First-principles data

Formula  Space group  Theory  Volume [Å³/atom]  experimental value
Ti5Te4  I4/m  DFT-PBE  21.7  volume = 21.65 Å³/atom (diffraction)
NBBF  C2  r2SCAN+rVV10  10.1  volume = 10.66 Å³/atom (diffraction)
VNiPd$_2$  P4/mmm  DFT-r2SCAN  13.4  -
CsTlSn$_2$Te$_6$  P1  DFT-r2SCAN  44.6  -
Lu2HgTe4  P2/m  r2SCAN+rVV10  33.7  -
ZnCoSe$_2$  P$\bar{4}$m2  DFT-r2SCAN  22.0  -
Na3LiSn2O6  C2/m  r2SCANh  11.4  -
FeCoRuP  P4/nmm  DFT-r2SCAN  11.9  -
CrWF$_6$  P312  r2SCAN+U  12.3  -
Rb$_2$AgF$_4$  I4/mmm  DFT-r2SCAN  19.0  -
VNi$_6$Si  P4/mmm  DFT-r2SCAN  10.6  -
Sr$_3$B$_4$O$_6$F$_6$  C2  DFT-HSE06  11.1  -
K2NiF4-type rubidium tetrafluoromanganate(II)  -  r2SCAN+rVV10  17.3  -
CoNiGe  P6$_3$/mmc  DFT-r2SCAN  11.6  -
Ca$_2$SeI$_2$  R$\bar{3}$m  r2SCAN+rVV10  33.8  -
WI$_2$Cl$_4$  C2/m  HSEsol  32.0  -
rhenium hexafluoride  R$\bar{3}$m  r2SCAN+rVV10  17.7  -
K$_2$CuOsO$_6$  I4/mmm  DFT-r2SCAN  12.7  -
KSrAu$_2$Si$_2$  P$\bar{6}$m2  DFT-r2SCAN  25.8  -
LiYPtPb  F$\bar{4}$3m  DFT-PBE  20.1  -
Ba$_2$SrCl$_6$  P$\bar{6}$  r2SCAN+rVV10  27.7  -
Rb$_2$CuInCl$_6$  R$\bar{3}$m  r2SCAN+rVV10  25.7  -
Fe$_2$CoRh  Fm$\bar{3}$m  DFT-r2SCAN  12.5  -
B$_4$O$_5$F$_2$  Pnma  DFT-r2SCAN  8.6  -